DFT results

Task: estimate the optB88-vdW result for hexagonal molybdenum phosphide.
Answer: bulk modulus B 212 GPa
As measured, MoP (P-6m2) has a bulk modulus of 213 GPa (WC-type hexagonal, powder, 300 K, high-pressure synchrotron XRD).

Task: estimate the PET-OMat-S (machine-learned potential) result for AuIn3 in C2/m (remark: doubtful).
Answer: bulk modulus B 39 GPa

Q: What does PBEsol give for tetragonal SrAl2Te4 in I422?
A: The bulk modulus B is 28 GPa.

Q: What does PBEsol give for Au3As in Pm-3m (remark: doubtful)?
A: The bulk modulus B is 148 GPa.